DFT results

When PdRhCoY4 in P2/m, No. 10 is calculated with r2SCAN, the average distance from the Rh site to its 11 nearest neighbors is 3.070 angstrom.

When Ta3O8 in Pmma, No. 51 (under uniaxial strain of +1.5% in the [010] direction) is calculated with r2SCAN, the maximum first-shell O–neighbour separation r_max is 2.118 angstrom and the mean strain normal to the load axis is -0.155 %.

When ZnCu6O8 in Fm-3m, No. 225 is calculated with PBEsol, the volume is 12.2 A^3/atom.

When C6H5ClN2 in P-1, No. 2 is calculated with HSE06+D3(BJ) (remark: doubtful: the cell isn't fully relaxed), the volume is 11.5 A^3/atom. As measured, it has a volume of 12.61 Å³/atom (123 K, diffraction).

We ran PBEsol on SnInO3 in P-31m, No. 162 and found that its ΔH_f is -1.48 eV per atom.

We ran DSH on zinc-blende magnesium selenide ((001) in-plane biaxial strain of +1.5%) and found that its calculated direct gap E_g,dir is 4.403 eV and its optical transition energy (median) is 8.115 eV. Experimentally, unstrained MgSe (zinc blende, F-43m) has a band gap of 4.05 eV (300 K).

When AlW2TiC2 in P63/mmc, No. 194 ((0001) in-plane biaxial strain of +3%) is calculated with LDA, the density of states within about 0.4 eV of the Fermi energy is 0.452 states/eV per atom.

We ran r2SCAN on AgLaCa2Se4 in Cmmm, No. 65 and found that its volume is 26.6 A^3/atom.